Computed values

| formula | space group | measured | functional | remark | E<sub>form</sub> [eV per atom] |
|---|---|---|---|---|---|
| CsCl-type ScAg | - | formation enthalpy -52.5 kJ/mol | rev-vdW-DF2 | - | -0.29 |
| NbSbI | No. 160 | - | PBE+D3(BJ) | - | -0.13 |
| Al6P5As | C222 | - | LDA | - | -0.61 |
| ZrTa3C4 | Pmm2 | - | r2SCAN | doubtful: it includes the strain energy of another functional's geometry | -0.26 |
| GeCdZn<sub>4</sub>O<sub>6</sub> | No. 146 | - | LDA | - | -1.58 |
| K<sub>2</sub>Sb<sub>2</sub>Ni<sub>2</sub>O<sub>7</sub> | No. 164 | - | PBE+U | - | -1.49 |
| ordered Ge<sub>0.5</sub>SiSn<sub>0.5</sub>C | No. 156 | - | PBEsol | - | 0.43 |
| W<sub>4</sub>Cu<sub>3</sub> | No. 42 | - | PBE | - | 0.26 |
| TiMoN<sub>2</sub> | No. 187 | - | r2SCAN | - | -1.12 |
| ordered In<sub>0.5</sub>Ga<sub>0.25</sub>Al<sub>0.25</sub>As | No. 156 | - | PBEsol | - | -0.25 |
| ordered HfSnS<sub>3.5</sub>Se<sub>0.5</sub> | No. 8 | - | PBE+rVV10L | doubtful: it includes the strain energy of another functional's geometry | -0.96 |
| ordered Hg<sub>0.25</sub>Zn<sub>0.75</sub>S<sub>0.5</sub>Se<sub>0.5</sub> | No. 25 | - | PBEsol | - | -0.58 |
| ordered ZnS<sub>0.5</sub>Se<sub>0.5</sub> | No. 160 | - | PET-OMat-S+D3(BJ) (machine-learned potential) | - | -0.75 |
| MgPbO2 | P4mm | - | rev-vdW-DF2 | - | -1.80 |
| Cu2Te | Imm2 | Cu2Te (phase not stated): formation enthalpy -10 kcal/mol (298 K) | SevenNet-l3i5 (machine-learned potential) | - | 0.10 |
| TiBi<sub>2</sub>FeO<sub>6</sub> | No. 12 | - | PBEsol | - | -1.68 |